[PBE0] ZnSe (space group P4/nmm): theoretical band gap = 2.96 eV [measured: ZnSe (phase not stated): band gap = 2.82 eV (direct (Γ), extrapolated to 0 K)]
[PBEsol] ordered Ta0.2Nb0.8N (space group Amm2, no. 38), under biaxial strain of +1.5% in the (001) plane: DOS near EF (about ±0.2 eV) = 0.090 states/eV per atom, ΔE vs. the undeformed cell = 10.88 meV/atom, half-trace of the in-plane stress tensor (compression negative) = 10.92 GPa
[SevenNet-0 (machine-learned potential)] Na2CeTe2F (space group Cmmm): mean atomic volume = 31.9 Å3/atom
[r2SCAN+D3(BJ)] ordered Sn0.5Ge0.5Se2 (space group P-3m1, no. 164), +1.2% uniaxial strain parallel to [0001]: ΔE vs. the undeformed cell = 0.183 meV/atom, uniaxial stress σ (positive in tension) = 0.303 GPa
[LDA] cubic RbMnF3, uniaxial ε_[110] = +3%, ε⊥ = 0: ⟨dNN⟩ = 2.244 Å, distance from rubidium to the closest atom in its first coordination shell = 2.914 Å, distance from rubidium to the furthest atom in its first coordination sphere = 3.001 Å
[PBE] ordered NaPbCl1.5I1.5 (space group P-4m2, no. 115), at 0.5 GPa: ΔV/V0 = -2.841 %
[LDA] Nb4SiCN2 (space group C2/m, no. 12), under biaxial strain of +1.5% in the (001) plane: DOS near EF (about ±0.2 eV) = 0.370 states/eV per atom, ΔE vs. the undeformed cell = 7.053 meV/atom, half-trace of the in-plane stress tensor (compression negative) = 5.676 GPa
[revTPSS] Sc2Cd3SnO8 (space group Cm), +2% uniaxial strain along [001]: theoretical minimum vertical band gap = 1.242 eV
[PBE] Mn2VSbTe5, two-dimensional structure (remark: doubtful): WF = 4.94 eV
[rev-vdW-DF2] B4NAsSb2 (space group R3m, no. 160): mean atomic volume = 14.6 Å3/atom
[PBEsol] ScBi2FeO6 (space group C2/m, no. 12): mean atomic volume = 12.7 Å3/atom
[WC] rutile-type CoF2: net magnetic moment μ = 1.00 μ_B/atom
[r2SCAN] HfMo2CN2 (space group P3m1, no. 156), at 2 GPa: DOS near EF (about ±0.4 eV) = 0.428 states/eV per atom
[LDA] post-perovskite CaRuO3: theoretical band gap = 0.00 eV [measured: CaRuO3 (Pnma): band gap = 0 eV (a metal, no gap)]
[PBE] Y2C2N4O (space group C2/c), +1% biaxial strain in the (001) plane: distance from carbon to the furthest atom in its first coordination sphere = 1.240 Å, lattice strain Δd/d0 of the (001) planes = -0.696 %
[LDA] VFeN2 (space group P-4m2, no. 115): net magnetic moment μ = 0.00 μ_B/atom
[PBEsol] antiperovskite Fe3GaC: lowest zone-centre optic mode frequency (negative when imaginary) = 154.9 cm⁻¹
[PBEsol0] NaAuSe (space group P4/nmm, no. 129) (remark: doubtful: the run may have ended in a false, metastable or unconverged electronic or spin state): theoretical band gap = 0.63 eV
[PBE+D4] zinc-blende GaSb (space group F-43m), +0.8% biaxial strain in the (110) plane (remark: doubtful: the pseudopotential, basis or grid may have caused an error): lowest zone-centre optic mode frequency (negative when imaginary) = 222.3 cm⁻¹
[HSE06] AgO4I (space group I-42m), +1% biaxial strain in the (001) plane: theoretical minimum vertical band gap = 2.313 eV
[PBEsol] ordered Mg0.5Hg0.5Se (space group R3m, no. 160) (remark: without LO-TO splitting): maximum zone-center phonon frequency (no LO-TO splitting) = 270 cm⁻¹
[LDA] Cr4OS3Cl4 (space group Pmm2, no. 25): formation energy = -1.15 eV per atom
[PBEsol] Ti4WN5 (space group Immm): DOS near EF (about ±0.2 eV) = 0.438 states/eV per atom
[PBEsol] A15 Nb3Sn (space group Pm-3n, no. 223), at 6 GPa: mean atomic volume = 17.6 Å3/atom [measured: Nb3Sn (Pm-3n) at ambient pressure: volume = 18.64 Å³/atom (diffraction)]
[SevenNet-0 (machine-learned potential)] CuAlO2 (space group P3m1, no. 156): mean atomic volume = 11.3 Å3/atom [measured: CuAlO2 (R-3m): volume = 10.04 Å³/atom (diffraction)]
[WC] TaNbMo2 (space group P2/m): DOS near EF (about ±0.2 eV) = 0.648 states/eV per atom, average electron speed at the Fermi level = 6.305 10⁵ m/s
[PBE] ZrNb3C4 (space group R-3m, no. 166), under biaxial strain of -1.5% in the (0001) plane: DOS near EF (about ±0.2 eV) = 0.326 states/eV per atom, ΔE vs. the undeformed cell = 9.713 meV/atom, half-trace of the in-plane stress tensor (compression negative) = -8.864 GPa
[PBE] MgZn2O3 (space group P3m1, no. 156) (remark: doubtful): hole effective mass (harmonic mean over directions) = 0.623 mₑ
[LDA] AlVAs2I2 (space group Amm2, no. 38), uniaxial ε_[100] = +3%, ε⊥ = 0: net magnetic moment μ = 0.00 μ_B/atom
[MACE-MPA-0 (machine-learned potential)] ordered LiTa0.5Nb0.5O3 (space group P4/m, no. 83): formation energy = -2.66 eV per atom
[PBE] SnSrTiZrO6 (space group F-43m) (remark: doubtful: it includes the strain energy of another functional's geometry): formation energy = -2.71 eV per atom
[PBEsol] FeCo2NiB2 (space group Cm), +2% biaxial strain in the (010) plane, other dimensions held (remark: doubtful: the average over energy may be far from the value at the Fermi level itself, and can even change the other way): DOS near EF (about ±0.2 eV) = 1.102 states/eV per atom